compound, symmetry, case, measured, method, remark, result
Sn3HfTe6S2, -, 2D slab, -, hybrid DFT (HSE06), doubtful: this k-mesh is coarse for a metal, work function 5.46 eV
NiHfSi, F-43m, "(110) surface plane, film 6.1 angstroms in thickness", -, DFT-PBEsol, -, work function 4.16 eV
TiN, -, -, "formation enthalpy -338 kJ/mol (rock-salt (B1), 293 K)", DFT-PBEsol, doubtful: it includes the strain energy of another functional's geometry, formation energy -1.94 eV/atom
Hf3Mo2WN6, P3, -, -, DFT (r2SCAN), -, density of states within about 0.4 eV of the Fermi level 0.165 states/eV per atom
GaInAsSb, R3m, "(11-20) surface plane, film 8.8 angstroms in thickness", -, DFT-PBE, -, surface energy 0.43 J/m2
GeC2N4, Pn-3m, -, -, PET-OMAD-S (machine-learned potential), -, volume 23.2 Å³/atom
WSSe, R3m, "sheet, 3 layers", -, PBE+D3(BJ), doubtful, ionization potential 5.62 eV
SnSiO4, Cmmm, -, -, HSE06@PBE, -, theoretical band gap 3.70 eV
PtSeTe, P3m1, "Sb substituting for Pt, 11.1% Sb", -, DFT-PBE, -, density of states within about 0.4 eV of the Fermi level 0.337 states/eV per atom
InGa2Al2Sb5, R3m, "(11-20) surface, 8.8 Å film", -, DFT (r2SCAN), -, surface energy 0.53 J/m2
ZnCdCl4, C2/m, "2D slab, 1 layer thick", -, PBE+D3(BJ), -, cleavage energy 0.20 J/m2
ZrO2, P42/nmc, "(100) surface plane, film 9.0 angstroms in thickness", ZrO2 (phase not stated): electron affinity 2.5 eV, DFT (r2SCAN), -, electron affinity 1.83 eV
La2MnGa6, -, "(111) film, about 10 Å thick (on the ordered crystal's own axes), with Ge for the outermost Ga", -, DFT-PBEsol, -, density of states within about 0.2 eV of the Fermi level 0.350 states/eV per atom; spin polarisation near the Fermi level 3.47 %; largest spin moment on one atom 2.910 μB
MoWS4, C2/m, "2D slab, layer count 2", -, DFT-PBE, -, electron affinity 4.11 eV
Al2SiO5, Cmcm, "(001) surface plane, film 4.5 angstroms in thickness", "bulk Al2SiO5 (Pnma): band gap 9.1 eV (single crystal, XPS valence edge plus core-level electron energy loss onset)", HSE06@PBE, -, theoretical band gap 4.54 eV
TaB, -, "film with its surfaces parallel to the (001) planes, around 8 angstroms thick, outermost tantalum swapped out for niobium", -, BLYP, -, theoretical band gap 0.00 eV
NiCoGeSi, Pmc21, "(010) surface plane, film 17.3 angstroms in thickness", -, DFT-PBEsol, -, surface energy 2.40 J/m2
Mg3SeO6, R-3, -, -, DFT-PBEsol, doubtful, hole mass (harmonic mean over directions) 3.705 m_e
Sn3PbO4, Pmm2, "2D slab, layer count 2", -, r²SCAN+rVV10, doubtful, ionization potential 5.28 eV
InS, P63/mmc, "2D slab, 1 layer thick", -, DFT (LDA), -, electron effective mass 0.23 m_e
CaSiO3, R-3c, -, CaSiO3 (P-1): volume 12.56 Å³/atom (diffraction), DFT-PBE, -, volume 14.3 Å³/atom
Al3B4N6P, Imm2, -, -, PBE+D4, -, density of states within about 0.4 eV of the Fermi level 0.075 states/eV per atom
alpha-cristobalite SiO2, -, "(001) surface plane, film 7.0 angstroms in thickness", SiO2 (amorphous): ionisation energy 9.4 eV, PBE+rVV10L, -, ionization potential 8.08 eV
Ni3IrTi4Si4, Pm, "neutral vacant Ti site (Va_{Ti}) (next to 2 Ir, 4 Ni and 5 Si), relative to the pure elements, supercell of 24 atoms", -, MACE-MPA-0 (machine-learned potential), -, formation energy 3.39 eV